According to r²SCAN, tetragonal AlGaN2 (aluminum gallium nitride) (P4/mmm) (uniaxial [110] strain of -0.5%) has a calculated electronic band gap of 1.8 eV.
According to optB88-vdW, LiCuCl2 (P4/mmm) has a calculated electronic band gap of 1.4 eV.
According to PW91, trigonal AlBN2 (P3m1) (under biaxial strain of +1.5% in the (0001) plane) has a calculated electronic band gap of 4.4 eV.
At the PBE level, CdMnTe2 (R3m) (remark: not the ground state) shows a calculated electronic band gap of 0.4 eV. Measurements on CdMnTe2 (alloy, F-43m) find a band gap of 2.2 eV (293 K, optical absorption edge).